{"formula": "KNaBa₂Br₆", "sg": "R3, rhombohedral", "case": "+0.75% biaxial strain in the (0001) plane", "xc": "r2SCAN meta-GGA", "minimum optical phonon frequency ω_min at the Γ point (imaginary modes negative) [cm^-1]": 41.79, "⟨ε∞⟩": 2.661, "zero-frequency electronic refractive index (directional average)": 1.631, "linear birefringence (e-ray index minus o-ray index)": -0.012}
{"formula": "MgSc₂GeO₆", "sg": "R3̄, rhombohedral", "xc": "AM05", "hole effective mass (harmonic mean over directions) [mₑ]": 2.859}
{"formula": "Hg₂Zn₃SSe₄", "sg": "R3m, rhombohedral", "case": "+1.2% biaxial strain in the (11-20) plane", "xc": "DFT (PBEsol)", "remark": "without LO-TO splitting", "top zone-centre optical mode [cm^-1]": 301}
{"formula": "Al₃AsSb₂", "sg": "Imm2, orthorhombic", "xc": "WC", "calculated Eg [eV]": 0.97}
{"formula": "Li₈Al", "sg": "I4/mmm, tetragonal", "xc": "r2SCAN+rVV10", "calculated Eg [eV]": 0.00}
{"formula": "KRhSe₂", "sg": "R3̄m, rhombohedral", "xc": "r2SCAN meta-GGA", "hole effective mass (harmonic mean over directions) [mₑ]": 1.243}
{"formula": "ordered BeSe₀.₇₅S₀.₂₅", "sg": "Amm2, orthorhombic", "xc": "HSE06 hybrid DFT", "calculated Eg [eV]": 3.60}
{"formula": "ordered Cs₀.₈K₀.₂F", "sg": "I4, tetragonal", "xc": "DFT (PBEsol)", "B0 [GPa]": 25}
{"formula": "Rb₄H₄TeSSe₂", "sg": "Cm, monoclinic", "xc": "PET-OMat-S+D3(BJ) (machine-learned potential)", "B0 [GPa]": 12}
{"formula": "Li₂CdSiSe₄", "sg": "I4̄, tetragonal", "xc": "PET-MAD-S 1.6 (machine-learned potential)", "remark": "without LO-TO splitting", "top zone-centre optical mode [cm^-1]": 404}
{"formula": "HfO₂", "sg": "P4₂/nmc, tetragonal", "xc": "r2SCAN meta-GGA", "V/N [Å³ per atom]": 10.9, "experiment": "HfO2 (P21/c): volume 11.53 Å³/atom (diffraction)"}
{"formula": "Cu2NiCo", "sg": "P4/mmm", "xc": "HSE06 hybrid DFT", "V/N [Å³ per atom]": 12.1}